Zr6N (P-31m), (10-10) surface; r²SCAN; specific surface energy 1.69 J m⁻²
CuAl3As2Se2 (P-4m2); r2SCAN+rVV10; K_0 76 GPa
Ba2ZnO2I2 (C2/m); HSEsol; computed E_g 4.72 eV
Ag3Cd2(21-1) slab (C2/m); r²SCAN; specific surface energy 0.78 J m⁻²
Sr2ZrNb4O9 (P4/mmm), (001) surface; r²SCAN; specific surface energy 1.16 J m⁻²
LaTiNbO6 (P312); r²SCAN; net magnetic moment μ 0.00 μB per atom
In5Bi3 (I4/mcm); PBEsol; ρ_calc 8.94 g/cc; formation energy ΔE_cp relative to the most competing phases 28 meV/atom; Fermi-level density of states 0.51 per eV per atom
ordered GaSb0.125As0.875 (P-42m); r2SCAN+rVV10; formation energy from the elements -0.40 eV per atom
VO(SeO3) (P21/c); r2SCAN+U (remark: the magnetic order is undecided); largest atomic magnetic moment 0.72 μB; saturation magnetisation μ_0M_s 0.15 T; energy change from FM to the most stable non-FM ordering -1 meV per magnetic atom
MgSnN2 (Pna21); HSE06; computed E_g 2.27 eV; vs experimental value: MgSnN2 (alloy, Fm-3m): band gap 2.3 eV
Ba5Mg4Ag4 (I4/m); phonons alone in r2SCAN, at 300 K; electron mean free path λ at 300 K (r2SCAN, with any SOC correction) 3.6 nm; resistivity due to phonon scattering at 300 K, calculated with the r2SCAN functional and any correction for spin-orbit interaction 74.84 uOhm cm
Rh2Si (Pnma); r²SCAN; net magnetic moment μ 0.00 μB per atom